When the (11-20) surface of CuCrS2 in R3m (3.5 Å film) is calculated with PBEsol, the largest spin moment on one atom is 2.538 μB.
Experimentally, NaMnO2 (C2/m) has an ordered moment of 2.92 μB (for Mn, neutron powder diffraction). We ran r²SCAN on NaMnO2 in P2/c and found that its largest spin moment on one atom is 3.217 μB.
When a neutral vacant Ti site (Va_{Ti}) (site 2 of 3) in ordered Zr0.25Ti0.75O2 in Pm (24 atoms/cell) is calculated with r²SCAN (remark: doubtful: differences from other cells or methods may come from unequal k-meshes, smearings or other settings), the largest spin moment on one atom is 0.651 μB.
When a sheet of CrOCl is calculated with HSE06, the largest spin moment on one atom is 2.497 μB.
In the lab, MnF2 (P42/mnm) shows an ordered moment of 5 μB (rutile, for Mn). When rutile MnF2 in P42/mnm is calculated with r²SCAN, the largest spin moment on one atom is 4.604 μB.
When Al3VO6 in R-3 is calculated with PBEsol, the largest spin moment on one atom is 1.784 μB.
We ran PBEsol on HfTi2VO8 in Pm and found that its largest spin moment on one atom is 0.909 μB.
When Cr3Te4 (C2/m) is measured, the ordered moment is 2.68 μB (monoclinic, single crystal, for Cr, 3 K, field-dependent magnetization M(H)). When Cr3Te4 in C2/m is calculated with HSE06, the largest spin moment on one atom is 3.537 μB.